orthorhombic Ba3P4S16Tb2 in Pbcn, r2SCAN-optimized structure by G0W0@r²SCAN (remark: 4f levels left out) -> calculated band-gap energy 4.12 eV
KI in Fm-3m by r²SCAN+D4 (remark: without LO-TO splitting) -> ω_max(Γ) 105 1/cm [measured: KI (Fm-3m): highest zone-centre phonon = 101 cm⁻¹ (film, far-infrared transmission)]
cubic perovskite TlMnCl3 in Pm-3m by HSEsol -> formation enthalpy -1.41 eV per atom
rhombohedral Ni3O6Te in R3 by optB88-vdW -> formation enthalpy -0.99 eV per atom [measured: formation enthalpy = -1265 kJ/mol, or -1.311 eV/atom (powder, 298 K, transpiration vapour pressure)]